Simulation summary

We ran r2SCAN meta-GGA on Rb2LiCoH6 [P-3m1] and found that its volume is 13.9 Å3/atom.
When Sc4AuZn3 [P4/mmm] is calculated with r2SCAN meta-GGA, the volume is 18.6 Å3/atom.
We ran r2SCAN meta-GGA on Ba2ReF8 [C2/m] and found that its volume is 18.2 Å3/atom.
When ordered In0.25Ga0.625Al0.125 [P-1] is calculated with r2SCAN meta-GGA, the volume is 20.5 Å3/atom.
We ran r2SCAN meta-GGA on Rb2Li2RhO4 [C2/m] and found that its volume is 12.8 Å3/atom.
When Ni3Cu3Zn2B [P-62m] is calculated with r2SCAN meta-GGA, the volume is 10.8 Å3/atom.
We ran r2SCAN meta-GGA on Nb8Zn [I4/mmm] and found that its volume is 17.6 Å3/atom.
When SmIrIn [P-62m] is calculated with r2SCAN meta-GGA, the volume is 21.9 Å3/atom.
We ran r2SCAN meta-GGA on Ca3Pd2Au [Cmmm] and found that its volume is 22.2 Å3/atom.
We ran r2SCAN+rVV10 on YAuTe2 [Amm2] and found that its volume is 26.9 Å3/atom.
When HfTi4Nb [P21/m] is calculated with r2SCAN meta-GGA, the volume is 18.5 Å3/atom.
When SrMg11Zn [C2/m] is calculated with r2SCAN meta-GGA, the volume is 23.8 Å3/atom.
When Sr8InBi5 [I-4] is calculated with r2SCAN+rVV10, the volume is 37.2 Å3/atom.
When BaSr17 [C2/m] is calculated with r2SCAN meta-GGA, the volume is 57.8 Å3/atom.
We ran r2SCAN meta-GGA on LiIn(CN2)2 [Pbcn] and found that its volume is 11.8 Å3/atom.
We ran r2SCAN meta-GGA on V2MoRh9 [R3m] and found that its volume is 13.6 Å3/atom.
When MgRhP [Pnma] is calculated with r2SCAN meta-GGA, the volume is 14.7 Å3/atom.
When Ta2NbMo [Fm-3m] is calculated with r2SCAN meta-GGA, the volume is 17.3 Å3/atom.
When cerous formate (Ce(HCO2)3) [R3m] is calculated with r2SCAN+U, the volume is 10.4 Å3/atom. When it is measured, the volume is 10.49 Å³/atom (296 K, diffraction).
When NiRh4In5 [P4/mmm] is calculated with r2SCAN meta-GGA, the volume is 16.2 Å3/atom.
When Zr8Co2Rh [C2/m] is calculated with r2SCAN meta-GGA, the volume is 19.8 Å3/atom.
When HfFe6Zn6 [Immm] is calculated with r2SCAN meta-GGA, the volume is 13.5 Å3/atom.
We ran r2SCAN+rVV10 on Ba8PdO2 [C2/m] and found that its volume is 49.4 Å3/atom.
When CsRbCuAs [P21/m] is calculated with r2SCAN+rVV10, the volume is 31.9 Å3/atom.